Computed values

rhombohedral MgHf2C (R3m, no. 160), (11-20) surface, 8.1 Å film | HSE06 hybrid DFT | workfunction: 3.4 eV
β1-Cu3Al | DFT (PBEsol) | DOS within ~0.4 eV of EF: 0.273 states/eV per atom
tetragonal TiNi2Ga (P4/mmm, no. 123) | r2SCAN meta-GGA | E_f: -0.4 eV atom⁻¹; vs observed: TiNi2Ga (Fm-3m): formation enthalpy -170 kJ/mol (298 K, direct reaction calorimetry)
tetragonal Y2NiN2 (I4/mmm, no. 139) | MACE-MPA-0 (machine-learned potential) (remark: without LO-TO splitting) | top zone-centre optical mode: 511 cm^-1
tetragonal Ba2ZrRuO6 (I4/mmm, no. 139), fluorine incorporated on the oxygen sublattice (F_O), 1 in 18 | SevenNet-0 (machine-learned potential) | substitutional energy: -0.9 eV
trigonal Hf5VC2N4 (P3m1, no. 156), neutral antisite hafnium on the vanadium sublattice (Hf_V), 48-atom cell | PBEsol+DMFT | maximum long-time d-shell magnetic moment in the paramagnetic phase: 0.355 Bohr magnetons | largest instantaneous d-electron local moment: 1.810 Bohr magnetons
tetragonal LaPtBN (P4/nmm, no. 129), (100) surface, 9.5 Å film | HSE06 hybrid DFT (remark: doubtful: it includes the strain energy of another functional's geometry) | surface formation energy: 1.7 J/m^2
Nb5Ni, thin (010)-oriented layer, about 13 Å thick ({110} on the underlying cubic axes) | MGGAC | DOS within ~0.2 eV of EF: 1.161 states/eV per atom
monoclinic HfNi2Si3 (C2/m, no. 12) | r2SCAN+rVV10 | DOS within ~0.4 eV of EF: 0.330 states/eV per atom
triclinic ZrSnS3Se (P1, no. 1), tungsten incorporated on the tin sublattice (W_Sn) (5-fold site), 1 in 4 | rev-vdW-DF2 | DOS within ~0.4 eV of EF: 0.175 states/eV per atom
tetragonal YPt2Pd (P4/mmm, no. 123) | HISS | DOS within ~0.4 eV of EF: 0.390 states/eV per atom
ScAlN2 (P4/nmm), (001) surface, 8.4 Å film | PET-MAD-S 1.6 (machine-learned potential) | surface formation energy: 1.1 J/m^2